First-principles data

Within r2SCAN, Ba2TiNbO6 (space group P4/mmm) is found to have a cell volume per atom of 13 A^3/atom.
Within PET-MAD-S 1.6 (machine-learned potential), orthorhombic MnP (manganese monophosphide) (space group Pnma) is found to have a cell volume per atom of 11 A^3/atom. In the lab, it shows a volume of 12.34 Å³/atom (diffraction).
Within PBE, tetragonal CoCuMoNi (space group I-4m2) is found to have a cell volume per atom of 12 A^3/atom.
monoclinic C$_{4}$Hf$_{2}$WZr (space group C2/m) was studied in PBEsol, where its cell volume per atom equals 12 A^3/atom.